rhombohedral LaOF (R-3m): calculated and measured properties

Volume
- calculated, vdW-DF3-opt2: 15.79 Å³/atom
- calculated, PET-OMat-S+D3(BJ) (machine-learned potential): 15.83 Å³/atom
- calculated, PET-OMat-S (machine-learned potential): 16.13 Å³/atom
- calculated, rev-vdW-DF2: 16.14 Å³/atom
- calculated, GGA-PBE: 16.21 Å³/atom
- calculated, r2SCAN+D3(BJ): 15.75 Å³/atom
- calculated, HSE: 15.89 Å³/atom
- calculated, optB86b-vdW: 16.68 Å³/atom
- calculated, BLYP: 16.73 Å³/atom
- calculated, WC: 15.68 Å³/atom
- calculated, MACE-MPA-0 (machine-learned potential): 16.14 Å³/atom
- calculated, r²SCAN: 15.95 Å³/atom
- calculated, CHGNet 0.3.0+D3(BJ) (machine-learned potential): 15.83 Å³/atom
- calculated, GGA-PBEsol: 15.52 Å³/atom
- lab: 15.96 Å³/atom (diffraction)